{"formula": "AlGaSe2", "sg": "Cm, monoclinic", "xc": "r²SCAN+D3(BJ)", "remark": "doubtful", "effective mass of electrons [m_e]": 0.44}
{"formula": "CrRuTe", "sg": "Cmcm, orthorhombic", "case": "P = 4 GPa", "xc": "HSE06+D3(BJ)", "density of states within about 0.2 eV of the Fermi energy [states/eV per atom]": 0.616}
{"formula": "Co2Pt3Ni2", "sg": "I4mm, tetragonal", "xc": "r2SCAN", "magnetic moment per atom [μ_B/atom]": 0.92}
{"formula": "Zn2CdMg4STe6", "sg": "Cm, monoclinic", "xc": "HSE06", "calculated energy gap [eV]": 2.22}
{"formula": "MgHg4S5", "sg": "P63mc", "xc": "r²SCAN-L", "remark": "doubtful: it includes the strain energy of another functional's geometry", "enthalpy of formation [eV per atom]": -0.43}
{"formula": "Nb5Ru", "sg": "P4/mmm, tetragonal", "case": "(001)-plane biaxial strain: +2%", "xc": "r2SCAN", "strain along the (001) plane normal [%]": -1.676}
{"formula": "Na2H16SO12", "sg": "P-1, triclinic", "case": "(001) plane strained biaxially by +2.25%, remaining dimensions unchanged", "xc": "DD-RSH-CAM", "calculated energy gap [eV]": 10.51}
{"formula": "Co4Pt5Cd", "sg": "P4/mmm, tetragonal", "case": "at the lattice parameters of Co4Pt5Zn", "xc": "PBEsol", "remark": "doubtful", "magnetocrystalline anisotropy energy (positive for an easy axis) [meV per atom]": -0.060, "magnetocrystalline anisotropy energy per unit volume (positive values favor an easy axis) [MJ/m³]": -0.731}
{"formula": "HfPd2Se6", "sg": "C2/m, monoclinic", "case": "(010)-plane biaxial strain: -1%", "xc": "HSE06", "remark": "doubtful", "calculated minimum direct band gap [eV]": 0.964}
{"formula": "MnNi3Se2S2", "sg": "Cmm2", "case": "on the lattice of CoNi3Se2S2", "xc": "PBEsol", "density of states within about 0.2 eV of the Fermi energy [states/eV per atom]": 0.579}
{"formula": "Ti4Ag3Au5", "sg": "I4mm", "xc": "MACE-MPA-0 (machine-learned potential)", "remark": "doubtful: it relaxed to a cell whose proportions differ from the given one's by over 8%", "cell volume per atom [Å³ per atom]": 17.6}
{"formula": "Zr4N2SbS", "sg": "P-6m2, hexagonal", "xc": "r2SCAN", "density of states within about 0.2 eV of the Fermi energy [states/eV per atom]": 0.341}
{"formula": "ZrTi2Si2", "sg": "P4/mbm, tetragonal", "case": "-3% [001] uniaxial strain", "xc": "r2SCAN", "cell volume per atom [Å³ per atom]": 16.0}
{"formula": "Nb5CoZn4", "sg": "P4/mmm, tetragonal", "xc": "r2SCAN", "crystal density [g/cc]": 8.348, "mean nearest-neighbor separation [Å]": 2.760, "lattice parameter along the a axis [Å]": 2.852, "c [Å]": 19.20, "mean radius of the first coordination shell around the niobium site [Å]": 2.865}
{"formula": "C6H8B2O4", "sg": "P-1, triclinic", "xc": "rVV10", "remark": "doubtful", "hole effective mass mh* harmonically averaged over directions [m_e]": 1.644}
{"formula": "KLiTlBi", "sg": "R3m, rhombohedral", "xc": "PET-OMAD-S (machine-learned potential)", "elastic tensor component C44 [GPa]": 7.98, "VRH Poisson's ratio": 0.284, "polycrystalline longitudinal elastic wave velocity vl [km s⁻¹]": 2.263, "speed of sound (shear waves, polycrystal) [km s⁻¹]": 1.243, "Debye temperature from elastic wave velocities [K]": 129.5}
{"formula": "orthorhombic BaSi2", "sg": "Pnma, orthorhombic", "case": "P = 6 GPa", "xc": "r2SCAN", "cell volume per atom [Å³ per atom]": 25.8, "experimental value": "BaSi2 (Pnma) at ambient pressure: volume = 29.03 Å³/atom (diffraction)"}
{"formula": "Mg5RhCu", "sg": "P4/mmm, tetragonal", "case": "at the lattice parameters of Mg5RhAg", "xc": "TM", "calculated energy gap [eV]": 0.00}
{"formula": "NbIr2Co", "sg": "P4/mmm, tetragonal", "xc": "LDA", "density of states within about 0.2 eV of the Fermi energy [states/eV per atom]": 0.537, "Fermi velocity averaged over the Fermi surface [10⁵ m/s]": 4.774}
{"formula": "C18H10Se4", "sg": "P-1", "xc": "r²SCAN+D3(BJ)", "enthalpy of formation [eV per atom]": 0.09}
{"formula": "SrZrSeO6", "sg": "P312, trigonal", "case": "at the lattice parameters of SrZrTeO6", "xc": "DD-r²SCANH", "calculated energy gap [eV]": 4.65}
{"formula": "Be2SSe", "sg": "I-42d, tetragonal", "case": "(100)-plane biaxial strain: -3%", "xc": "HSE06", "cell volume per atom [Å³ per atom]": 15.0}
{"formula": "GeSiO3", "sg": "P2/c, monoclinic", "case": "at the lattice parameters of SnSiO3", "xc": "PBEsol", "mean nearest-neighbor separation [Å]": 1.681, "mean radius of the first coordination shell around the germanium site [Å]": 2.134}
{"formula": "CdZnSSe", "sg": "P6_3mc, hexagonal", "case": "(10-10)-plane biaxial strain: -1%", "xc": "r²SCAN0", "calculated energy gap [eV]": 3.18, "experimental value": "Cd0.5Zn0.5S0.5Se0.5 (wurtzite, P63mc): band gap = 2.45 eV (film, 300 K, optical transmission)"}
{"formula": "BaCa3Rh6Cu2", "sg": "R3m", "case": "on the lattice of BaCa3Pt6Cu2", "xc": "HSE06", "density of states within about 0.4 eV of the Fermi energy [states/eV per atom]": 0.634}
{"formula": "Ta5Si2C7", "sg": "R3m, rhombohedral", "xc": "r²SCAN+rVV10", "calculated energy gap [eV]": 0.00}
{"formula": "V2Sn3S3Se7", "sg": "P3m1, trigonal", "xc": "v2-sregTM", "calculated energy gap [eV]": 0.00}
{"formula": "Ba4TiRuO8", "sg": "Cmmm, orthorhombic", "xc": "rSCAN", "max. atomic spin moment ms [μB]": 1.425}
{"formula": "MgSn2PbTe4", "sg": "P2/m, monoclinic", "xc": "BEEF-vdW", "Hill-averaged shear modulus GH [GPa]": 22.52, "VRH Young's modulus [GPa]": 56.42, "VRH Poisson's ratio": 0.253, "polycrystalline longitudinal elastic wave velocity vl [km s⁻¹]": 3.331, "speed of sound (shear waves, polycrystal) [km s⁻¹]": 1.915}
{"formula": "TaRh3", "sg": "P6_3/mmc, hexagonal", "xc": "PBEsol", "enthalpy of formation [eV per atom]": -0.60}
{"formula": "Mg2Pt2Si3", "sg": "C2/m", "xc": "PET-OMat-S (machine-learned potential)", "enthalpy of formation [eV per atom]": -0.53}
{"formula": "CaLa2SnO6", "sg": "R-3, rhombohedral", "xc": "evGW0@r²SCAN", "calculated energy gap [eV]": 6.64}